Formula & Symmetry & Theory & Result & experiment \\
\hline
tetragonal CsAuI3 perovskite & No. 139 & DFT (LDA) & a-axis lattice constant 7.999 Å; unit-cell parameter c 11.612 Å & a = 8.285, c = 12.085 Å (tetragonal distorted perovskite, single crystal, 298 K, single-crystal X-ray diffraction) \\
La5Si3 & No. 140 & revPBE+D3 & spin magnetic moment of La 0.00 μB & - \\